Computed values

PBEsol run on AlIn5Sb5As (space group P3m1) (remark: without LO-TO splitting) finished: highest phonon wavenumber at q = 0 (without LO–TO splitting) = 307 1/cm
PBEsol run on Mo2Ru3Ni (space group P-6m2), +2.25% shear strain between [11-20] and [1-100] (remark: without LO-TO splitting) finished: highest phonon wavenumber at q = 0 (without LO–TO splitting) = 254 1/cm
PBEsol run on IrLiO2 (space group R-3m) (remark: without LO-TO splitting) finished: highest phonon wavenumber at q = 0 (without LO–TO splitting) = 514 1/cm
PBEsol run on ordered Mg0.25Zn0.75Se (space group P-43m), with the lattice vectors of MgZn3S4 (remark: without LO-TO splitting) finished: highest phonon wavenumber at q = 0 (without LO–TO splitting) = 376 1/cm
PBEsol run on Ca3S2Te (space group P-3m1) (remark: without LO-TO splitting) finished: highest phonon wavenumber at q = 0 (without LO–TO splitting) = 289 1/cm
MACE-MPA-0 (machine-learned potential) run on ZrPdGe (space group P-62m) (remark: without LO-TO splitting) finished: highest phonon wavenumber at q = 0 (without LO–TO splitting) = 220 1/cm
HSE06 run on Ti2PdSi2 (space group Immm) (remark: without LO-TO splitting) finished: highest phonon wavenumber at q = 0 (without LO–TO splitting) = 507 1/cm
r²SCAN run on Ag2BeGeS4 (space group I-42m) (remark: without LO-TO splitting) finished: highest phonon wavenumber at q = 0 (without LO–TO splitting) = 550 1/cm
MACE-MPA-0 (machine-learned potential) run on Ni4CdSc (space group F-43m), under uniaxial strain of +2% in the [001] direction, other dimensions fixed (remark: without LO-TO splitting) finished: highest phonon wavenumber at q = 0 (without LO–TO splitting) = 266 1/cm
r²SCAN run on ordered Sc0.625Ga0.375N (space group R-3m) (remark: without LO-TO splitting) finished: highest phonon wavenumber at q = 0 (without LO–TO splitting) = 695 1/cm
PBEsol run on TiSiO4 (space group P63mc) (remark: without LO-TO splitting) finished: highest phonon wavenumber at q = 0 (without LO–TO splitting) = 1129 1/cm
r²SCAN run on NiBaO3 (space group P63mc), -1% (0001) biaxial strain (remark: doubtful; without LO-TO splitting) finished: highest phonon wavenumber at q = 0 (without LO–TO splitting) = 652 1/cm
r²SCAN run on SnHgCuAgTe4 (space group I-4), 8 GPa (remark: without LO-TO splitting) finished: highest phonon wavenumber at q = 0 (without LO–TO splitting) = 220 1/cm
r²SCAN run on MgZnSi2Sb3P (space group P1), -1.6% uniaxial strain along [001] (remark: without LO-TO splitting) finished: highest phonon wavenumber at q = 0 (without LO–TO splitting) = 440 1/cm
PET-OMat-S (machine-learned potential) run on Cd3S2Se (space group C2/c) (remark: without LO-TO splitting) finished: highest phonon wavenumber at q = 0 (without LO–TO splitting) = 246 1/cm
r²SCAN run on PtGe2 (space group Pnnm), +3.6% uniaxial strain along [001] (remark: without LO-TO splitting) finished: highest phonon wavenumber at q = 0 (without LO–TO splitting) = 242 1/cm
rVV10 run on HgSnSeTe (space group Pmc21) (remark: without LO-TO splitting) finished: highest phonon wavenumber at q = 0 (without LO–TO splitting) = 152 1/cm
LDA run on SnSi5 (space group P2/m) (remark: without LO-TO splitting) finished: highest phonon wavenumber at q = 0 (without LO–TO splitting) = 495 1/cm
r²SCAN run on SC16 GaAs (space group Pa-3), +1.5% biaxial strain in the (111) plane (remark: doubtful: differences from other cells or methods may come from unequal k-meshes, smearings or other settings; without LO-TO splitting) finished: highest phonon wavenumber at q = 0 (without LO–TO splitting) = 253 1/cm; vs expt.: unstrained GaAs (F-43m): highest zone-centre phonon 267.5 cm⁻¹ (zone-centre TO phonon)
HSE06 run on CoW (space group Pmma) (remark: without LO-TO splitting) finished: highest phonon wavenumber at q = 0 (without LO–TO splitting) = 261 1/cm
rev-vdW-DF2 run on Ba2CoGa (space group R3m), +1% uniaxial strain along [11-20] (remark: doubtful: the differences between the cells may be largely numerical noise or rounding; without LO-TO splitting) finished: highest phonon wavenumber at q = 0 (without LO–TO splitting) = 193 1/cm
HSE06 run on Zr2RuHg (space group P4/mmm), on the lattice of Zr2RuZn (remark: without LO-TO splitting) finished: highest phonon wavenumber at q = 0 (without LO–TO splitting) = 253 1/cm
HSE06 run on GaMnInF6 (space group P312), +3% biaxial (0001) strain at constant perpendicular cell length (remark: without LO-TO splitting) finished: highest phonon wavenumber at q = 0 (without LO–TO splitting) = 496 1/cm
PET-MAD-S 1.6 (machine-learned potential) run on InN, -0.8% [11-20] uniaxial strain (remark: without LO-TO splitting) finished: highest phonon wavenumber at q = 0 (without LO–TO splitting) = 573 1/cm; vs expt.: InN (F-43m): highest zone-centre phonon 457 cm⁻¹ (film, Raman scattering)
rVV10 run on Ge6SSeTe4 (space group P3m1) (remark: without LO-TO splitting) finished: highest phonon wavenumber at q = 0 (without LO–TO splitting) = 215 1/cm
PBEsol run on ordered Ga0.4Al0.6N (space group R3m), 2 GPa (remark: without LO-TO splitting) finished: highest phonon wavenumber at q = 0 (without LO–TO splitting) = 834 1/cm
PET-OMat-S (machine-learned potential) run on InCu2Eu2 (space group Immm) (remark: without LO-TO splitting) finished: highest phonon wavenumber at q = 0 (without LO–TO splitting) = 151 1/cm
MACE-MPA-0 (machine-learned potential) run on RuTi2Hf2 (space group R-3m), with the lattice vectors of Ti2Nb2Ru (remark: without LO-TO splitting) finished: highest phonon wavenumber at q = 0 (without LO–TO splitting) = 242 1/cm
PBEsol run on Zr2ZnGe (space group P4/mmm) (remark: without LO-TO splitting) finished: highest phonon wavenumber at q = 0 (without LO–TO splitting) = 227 1/cm
r²SCAN run on Ca6SnSe2S6 (space group Fm-3m) (remark: without LO-TO splitting) finished: highest phonon wavenumber at q = 0 (without LO–TO splitting) = 297 1/cm
PET-MAD-S 1.6 (machine-learned potential) run on AgTl4Br3I2 (space group C2/m) (remark: without LO-TO splitting) finished: highest phonon wavenumber at q = 0 (without LO–TO splitting) = 104 1/cm
r²SCAN run on InAl5As3Sb3 (space group P3m1) (remark: without LO-TO splitting) finished: highest phonon wavenumber at q = 0 (without LO–TO splitting) = 372 1/cm